DFT results

At the GGA-PBE level, ZrRuPtSi2 (I-4m2) shows a density of states within about 0.2 eV of the Fermi level of 0.385 states/eV per atom, a shear modulus (Hill average) of 92.75 GPa, a Young's modulus (Hill average) of 239.8 GPa, an elastic constant C11 of 310.0 GPa, an elastic constant C12 of 140.5 GPa and an elastic constant C13 of 123.8 GPa.
At the LDA level, hexagonal MoSSe (P-6m2, No. 187) (-1% equibiaxial strain in (0001)) shows an energy relative to the unstrained cell of 3.202 meV/atom and a mean in-plane stress, positive in tension of -2.759 GPa.
At the PET-OMAD-S (machine-learned potential) level, monoclinic PtPdMg<sub>2</sub> (C2/m, No. 12) shows a formation energy of -0.54 eV/atom.
According to PBEsol+D3(BJ), orthorhombic SbAl<sub>2</sub>PAs<sub>2</sub> (Imm2, No. 44) (remark: doubtful) has a density of states within about 0.2 eV of the Fermi level of 0.168 states/eV per atom.
According to rev-vdW-DF2, TiPtS2Se2 (P2/m) (on the lattice of SnPtS2Se2) (remark: doubtful) has a density of states within about 0.2 eV of the Fermi level of 0.326 states/eV per atom.
At the PET-OMAD-S (machine-learned potential) level, LiBeSb (P63mc) shows a formation energy of -0.28 eV/atom.
At the SevenNet-0 (machine-learned potential) level, a sheet of GeS (uniaxial strain of -0.75% parallel to the shortest primitive vector) shows a lowest optical phonon at the zone centre (negative if imaginary) of 58.94 cm⁻¹.
According to rev-vdW-DF2, orthorhombic Ga<sub>2</sub>Al<sub>2</sub>N<sub>3</sub>P (Pmm2, No. 25) has a volume of 13.1 Å³/atom.
According to HSE, trigonal Al<sub>2</sub>AsBi (P3m1, No. 156) (constrained to the Al<sub>2</sub>AsSb lattice) (remark: doubtful: the step to a band edge, which was taken from another method's bands, may not hold here) has a theoretical smallest direct gap of 0.410 eV.
According to r2SCANh, TiP2S6 (Fdd2) has a theoretical smallest direct gap of 2.349 eV.
At the RPBE level, tetragonal MoSi<sub>3</sub>O<sub>8</sub> (P-4m2, No. 115) (at p = 12 GPa) shows a magnetic moment of 0.03 μB/atom.
At the PBE+U level, monoclinic Cs<sub>2</sub>Co<sub>2</sub>Ga<sub>2</sub>O<sub>7</sub> (C2/m, No. 12) shows a volume of 23.4 Å³/atom.
At the LDA level, C54 TiSi2 (Fddd) (-1% uniaxial strain along [010]) shows a density of states within about 0.2 eV of the Fermi level of 0.367 states/eV per atom, an energy relative to the unstrained cell of 1.515 meV/atom and a uniaxial stress, positive in tension of -3.557 GPa.
At the GGA-PBE level, tetragonal Ag<sub>3</sub>CuNi<sub>2</sub>Sn<sub>2</sub> (P-4m2, No. 115) (+1.6% [100] uniaxial strain) shows a theoretical band gap of 0.00 eV.
According to LDA, a sheet of Ge<sub>2</sub>SSe (+1% in-plane biaxial strain) has an energy relative to the unstrained cell of 1.658 meV/atom and a mean in-plane stress, positive in tension of 0.711 N/m.
At the LAK level, trigonal ZrSnS<sub>2</sub>Se<sub>2</sub> (P-3m1, No. 164) (remark: doubtful: it includes the strain energy of another functional's geometry) shows a formation energy of -1.04 eV/atom.
According to LDA, tetragonal Ge<sub>2</sub>ZrHfO<sub>6</sub> (P4/mmm, No. 123) (remark: doubtful) has an electron effective mass of 0.27 m_e.
At the GGA-PBE level, orthorhombic WSi<sub>2</sub>O<sub>6</sub> (C222, No. 21) (remark: doubtful: the gap is so narrow that the bands may be inverted) shows an electron effective mass of 1.43 m_e.
At the r²SCAN level, omega-Zr (P6/mmm, No. 191) shows a volume of 23.1 Å³/atom. Measurements on Zr (Im-3m) find a volume of 23.72 Å³/atom (diffraction).
At the GGA-PBE level, orthorhombic Hg<sub>2</sub>Mn<sub>2</sub>N (Cmmm, No. 65) (constrained to the Mg<sub>2</sub>Mn<sub>2</sub>N lattice) shows a magnetic moment of 0.00 μB/atom.
According to r²SCAN, monoclinic TaVNb<sub>2</sub>O<sub>10</sub> (Cm, No. 8) has a hole mass (harmonic mean over directions) of 2.771 m_e.
At the PET-OMAD-S (machine-learned potential) level, rhombohedral Si<sub>7</sub>C<sub>3</sub> (R3m, No. 160) shows an elastic Debye temperature of 660.3 K.
At the MACE-MPA-0 (machine-learned potential) level, rhombohedral RuNiSi<sub>4</sub> (R-3m, No. 166) (at p = 6 GPa) shows a volume of 13.9 Å³/atom.
According to BLYP, monoclinic ZrO<sub>2</sub> (+3% equibiaxial strain in (001)) (remark: doubtful) has an electron effective mass of 1.62 m_e.